Calculated properties

Crystal & Symmetry & Method & Result & lab value \\
\hline
Ta2WB6 & P6/mmm & r2SCAN, from the optical spectrum & plasma frequency of the conduction electrons 7.27 eV & - \\
Sn5Sb4Te3 & P-3m1 & r2SCAN+rVV10 & solar absorptance of a flat surface 19 %; negative of the ratio of the real to the imaginary part of the permittivity at 633 nm 1.07; reflectance at 633 nm 79 %; daylight transmittance at a film thickness of 10 nm 16 %; reflectance contrast between polarisations at 633 nm 4 points; average interband ε$_{2}$ from 800 to 2500 nm 91.4 & - \\
LaPt2Zn2H & I4/mmm & r2SCAN & atomic volume 17.4 Å³/atom & - \\
KNH$_{2}$ & P2$_{1}$/m & HSE06+D3 & atomic volume 12.4 Å³/atom & volume = 13.86 Å³/atom (diffraction) \\